According to MACE-MPA-0 (machine-learned potential), SnInI3 in R-3, rhombohedral has a volume of 47.8 Å³/atom.
At the r2SCAN level, SnRhY2 in P21/m, monoclinic shows a volume of 24.9 Å³/atom.
At the PET-MAD-S 1.6+D3(BJ) (machine-learned potential) level, H8N2IBr in P4mm, tetragonal shows a volume of 12.0 Å³/atom.
At the HSE06 level, ordered K0.5Rb0.5Cl2F in P4/mmm, tetragonal shows a volume of 26.7 Å³/atom.
At the r2SCAN level, B2 CoSc shows a volume of 15.5 Å³/atom. In experiments on it, the volume is 15.55 Å³/atom (diffraction).
According to r2SCAN, Y4Sc2O9 in P21/c has a volume of 14.4 Å³/atom.
According to SevenNet-l3i5 (machine-learned potential), Mo2WNbSi2Ge6 in Imm2, orthorhombic has a volume of 15.1 Å³/atom.
According to SevenNet-0 (machine-learned potential), PbTa8 in I4/mmm, tetragonal has a volume of 18.7 Å³/atom.
According to PET-MAD-S 1.6+D3(BJ) (machine-learned potential), ordered Al0.5In0.25Ga0.25Se0.5S0.5 in Cm, monoclinic has a volume of 24.6 Å³/atom.
At the MACE-MPA-0+D3(BJ) (machine-learned potential) level, Ca2SCl2 in P-3m1, trigonal shows a volume of 25.2 Å³/atom.
According to PBEsol+D3(BJ), Be2SbN3 in Cmc21, orthorhombic has a volume of 9.4 Å³/atom.
At the PBEsol level, LaSO in Cmce, orthorhombic shows a volume of 18.9 Å³/atom. Measurements on it find a volume of 19.43 Å³/atom (diffraction).
At the PET-MAD-S 1.6+D3(BJ) (machine-learned potential) level, ordered NaAl0.25Ga0.75PH in Cm, monoclinic shows a volume of 16.8 Å³/atom.
At the MACE-MPA-0 (machine-learned potential) level, Ni6PtCu3Co4 in P1, triclinic shows a volume of 11.6 Å³/atom.
At the r2SCAN level, Bi4Y3La5As2Te2 in Cm, monoclinic shows a volume of 32.5 Å³/atom.
At the PET-OMAD-S (machine-learned potential) level, Nb2HfCN2 in I4mm, tetragonal shows a volume of 11.0 Å³/atom.